Computed values

Q: What does PBE+D3(BJ) give for RbBiO2 (R-3m, No. 166)?
A: The elastic Debye temperature is 287.1 K.

Q: What does GGA-PBEsol give for CuO (P42/mmc, No. 131)?
A: The elastic Debye temperature is 298.8 K.
In the lab, CuO (C2/c) shows a Debye temperature of 390 K (calorimetric, low-temperature heat capacity).

Task: estimate the r2SCAN+rVV10 result for Sc3GaN4 (Pmmm).
Answer: elastic Debye temperature 813.8 K

Q: What does GGA-PBEsol give for wurtzite CdSe (P63mc, No. 186)?
A: The elastic Debye temperature is 178.8 K.
In experiments on it, the Debye temperature is 181 K.

Task: estimate the PET-OMAD-S (machine-learned potential) result for AlB4P5 (Cm, No. 8) (remark: doubtful: the cell isn't fully relaxed).
Answer: elastic Debye temperature 843.4 K

Task: estimate the SevenNet-l3i5+D3(BJ) (machine-learned potential) result for Al4PAs2Sb (Amm2, No. 38).
Answer: elastic Debye temperature 322.1 K

Task: estimate the r2SCAN+D4 result for GaAlSb2 (P3m1, No. 156).
Answer: elastic Debye temperature 279.2 K

Q: What does MACE-MPA-0 (machine-learned potential) give for K2TaNbO6 (Fm-3m, No. 225)?
A: The elastic Debye temperature is 609.4 K.

Task: estimate the GGA-PBE result for ScLa2AlO6 (R3, No. 146).
Answer: elastic Debye temperature 416.1 K

Q: What does PET-OMat-S (machine-learned potential) give for In2GaAl3N6 (Cm, No. 8)?
A: The elastic Debye temperature is 591.9 K.

Q: What does r2SCAN+rVV10 give for LiNbO3-type MgTiO3?
A: The elastic Debye temperature is 743.0 K.
Experimentally, MgTiO3 (R-3) has a Debye temperature of 687 K (from elastic constants, from the density and sound velocities measured by Liebermann).

Task: estimate the GGA-PBEsol result for GaAl2N3 (P3m1).
Answer: elastic Debye temperature 776.4 K

Task: estimate the GGA-PBEsol result for SnO2 (Pbca, No. 61).
Answer: elastic Debye temperature 473.5 K
In experiments on SnO2 (P42/mnm), the Debye temperature is 570 K.

Q: What does GGA-PBEsol give for HfZrGe2O8 (I-4m2, No. 119)?
A: The elastic Debye temperature is 543.2 K.

Task: estimate the PET-OMat-S (machine-learned potential) result for Ga5AlN6 (Cm, No. 8).
Answer: elastic Debye temperature 665.9 K

Q: What does GGA-PBEsol give for Ga3As2Sb (Imm2)?
A: The elastic Debye temperature is 300.6 K.